Calculated properties

LuPtSn [P-62m], +2% equibiaxial strain in (0001); r²SCAN; a-axis lattice constant 7.554 angstrom; c-axis lattice parameter 3.829 angstrom; ρ_calc 12.87 g/cc; mean nearest-neighbour distance 2.856 angstrom; minimum first-shell coordination distance d_min of Lu 2.999 angstrom; longest Lu–X distance (X = first-shell neighbor) 3.278 angstrom [expt.: unstrained LuPtSn (Fe2P type, P-62m): a = 7.382, c = 3.902 Å]
K2TaSbO6 [P4/mmm]; HSE06@PBE; theoretical smallest direct gap 2.607 eV
MoTe2, nanosheet, +1.5% in-plane biaxial strain; PBEsol; N(E) within ~0.2 eV of EF 0.240 states/eV per atom; E_strained − E_unstrained 5.770 meV atom⁻¹; avg. in-plane σ2D (tension > 0) 1.785 N/m
MnSnN2 [P3m1]; rev-vdW-DF2; a-axis lattice constant 3.148 angstrom; c-axis lattice parameter 6.858 angstrom; ρ_calc 5.691 g/cc; mean nearest-neighbour distance 1.929 angstrom
PbSi2 [C2/m], -0.8% biaxial strain in the (001) plane; PBE; N(E) within ~0.2 eV of EF 0.105 states/eV per atom; E_strained − E_unstrained 1.137 meV atom⁻¹; average in-plane normal stress (+ tensile, − compressive) -0.835 GPa
ordered In0.5Al0.5N [Cm], +3% axial strain in the [100] direction; MACE-MPA-0+D3(BJ) (machine-learned potential); E_strained − E_unstrained 7.181 meV atom⁻¹; applied uniaxial stress (σ > 0 for tension) 5.948 GPa
YAlO3 [R-3c], -3.6% uniaxial strain along [0001], other dimensions held; HSE06@PBE; theoretical energy gap 6.93 eV
HgBi2TiO6 [P4mm], 2 GPa; PET-OMat-S+D3(BJ) (machine-learned potential); volume 14.8 Å³/atom
Ba3AsPO8 [R3m]; PET-OMat-S (machine-learned potential); volume 16.0 Å³/atom
FeSi [P2_13], in the OsSi lattice; PET-OMat-S (machine-learned potential); wavenumber of the lowest-lying optical phonon at the Brillouin zone centre (negative if imaginary) 152.7 cm-1
Li2Pd3SC8 [R-3m], on the lattice of Li2Pd3SO8; r²SCAN; N(E) within ~0.4 eV of EF 0.595 states/eV per atom
Fe4Co3Ni [P4/mmm], P4/mmm order with 33% unlike pairs; PBE; magnetic moment 2.13 μB/atom
KO3Cl [R3m]; PET-MAD-S 1.6 (machine-learned potential) (remark: doubtful: it relaxed to a cell whose proportions differ from the given one's by over 8%); volume 16.3 Å³/atom [expt.: KO3Cl (P21/m): volume 17.05 Å³/atom (diffraction)]
CuAl2-type Ta2Ni; r2SCAN+rVV10 (remark: doubtful: it includes the strain energy of another functional's geometry); formation energy from the elements -0.24 eV per atom
ordered Ba0.5Sr0.5TiO3 [P4mm]; PBE; volume 12.9 Å³/atom
La4Y2O9 [R3]; PBEsol; formation energy from the elements -3.49 eV per atom
NbMoO4, nanosheet, +3.6% in-plane biaxial strain; PBEsol (remark: doubtful); N(E) within ~0.2 eV of EF 0.297 states/eV per atom
R8 Ge [R-3]; PBE; volume 21.6 Å³/atom [expt.: Ge (Fd-3m): volume 22.63 Å³/atom (298 K, diffraction)]
CsCl-type RbBr, in the CsBr lattice; r²SCAN; theoretical smallest direct gap 4.544 eV [expt.: unstrained RbBr (rocksalt, Fm-3m): band gap 7.4 eV]
MgH2 [Pnma]; PBEsol; volume 8.1 Å³/atom [expt.: MgH2 (P42/mnm): volume 10.27 Å³/atom (diffraction)]
BaAu2O4 [I4_1/a]; PBE; average electron effective mass 2.05 mₑ
K2PdC2 [P-3m1]; rSCAN; average electron effective mass 0.39 mₑ
ordered Hf0.5Zr0.5PdAl [P-62m], in the HfZrNi2Al2 lattice; PBEsol; N(E) within ~0.4 eV of EF 0.463 states/eV per atom
TiN, in the HfN lattice; LDA; N(E) within ~0.2 eV of EF 0.517 states/eV per atom; mean carrier speed at the Fermi energy 6.028 10⁵ m/s
MoWS4 [P-6m2], +1.6% biaxial strain in the (0001) plane; GFN1-xTB (tight binding) (remark: doubtful: it relaxed to a cell whose proportions differ from the given one's by over 8%); hole effective mass mh* harmonically averaged over directions 0.672 mₑ; E_strained − E_unstrained 5.789 meV atom⁻¹; average in-plane normal stress (+ tensile, − compressive) 3.248 GPa
Eu2Fe12Co5 [R-3m]; PBE+U; volume 13.8 Å³/atom
In3AlN4 [Pm]; HSE06@PBE; theoretical energy gap 1.34 eV
CsBiO3 [Pm-3m]; PET-OMat-S (machine-learned potential); K0 82 GPa
MoC [P6_3/mmc]; PET-OMat-S (machine-learned potential); volume 10.5 Å³/atom
Bi2ScAlO6 [P4/mmm]; PBEsol (remark: doubtful); hole effective mass mh* harmonically averaged over directions 1.498 mₑ
Hf2TiMoSi4 [Pm], -1% biaxial strain in the (001) plane; SevenNet-l3i5 (machine-learned potential); E_strained − E_unstrained 2.064 meV atom⁻¹; average in-plane normal stress (+ tensile, − compressive) -2.114 GPa
Pd2Si [P6_3/mmc], 20 GPa; PBEsol; theoretical energy gap 0.00 eV [expt.: Pd2Si (P-62m) at ambient pressure: band gap 0 eV (a metal, no gap)]